DFT results

DFT (r2SCAN) run on RaGaReN4 (space group I-4) finished: formation energy = -0.6 eV per atom
r2SCAN+rVV10 run on tetragonal titanium nitride fluoride (TiNF) (space group P4/nmm) finished: static dielectric constant = 34
PET-MAD, harmonic, on a structure that the potential relaxed and DFT didn't run on orthorhombic ScZnAl intermetallic (space group Imma) finished: lowest optical phonon at Γ (negative if imaginary) by a learned potential = 125 cm⁻¹, highest phonon at Γ without the LO shift by a learned potential = 409 cm⁻¹, lowest phonon among the waves that double the cell (negative if imaginary) by a learned potential = 100 cm⁻¹, most imaginary phonon (negative, or 0 if there is none) by a learned potential = 0 cm⁻¹, top of the phonon spectrum by a learned potential = 409 cm⁻¹, mean phonon frequency by a learned potential = 198 cm⁻¹
hybrid DFT (HSE06) run on CdIn2Cl6 (space group P312) finished: calculated band gap = 3.1 eV
DFT (r2SCAN) run on tetragonal Cs₂Au intermetallic (space group I4/mmm) finished: phonon-limited resistivity at 300 K = 44 μΩ cm
r2SCAN+rVV10 run on orthorhombic SiPCl (space group Pmn2₁) finished: formation energy = -0.7 eV per atom
r2SCAN, from the Fermi surface run on hexagonal Na₉Sn₄ intermetallic (space group P6₃/mmc) finished: mean plasma frequency = 2.74 eV
hybrid DFT (HSE06) run on tetragonal InAl₄P₅ (indium aluminum phosphide) (space group I4̄) finished: calculated least direct gap = 2.77 eV
HSE06+D3 run on monoclinic BaSbI (space group P2₁/m) finished: volume = 36 Å³ per atom
r2SCAN+rVV10 run on orthorhombic calcium chloride (space group Pnnm) finished: volume = 27 Å³ per atom; vs experiment: volume = 28.09 Å³/atom (diffraction)
r2SCAN+rVV10 run on cubic SrTl intermetallic (space group Pm3̄m) finished: volume = 33 Å³ per atom; vs experiment: volume = 32.58 Å³/atom (diffraction)
PBEsol with the coupling to phonons run on B2 LiTl finished: Sommerfeld coefficient γ = 2.73 mJ/(mol K²)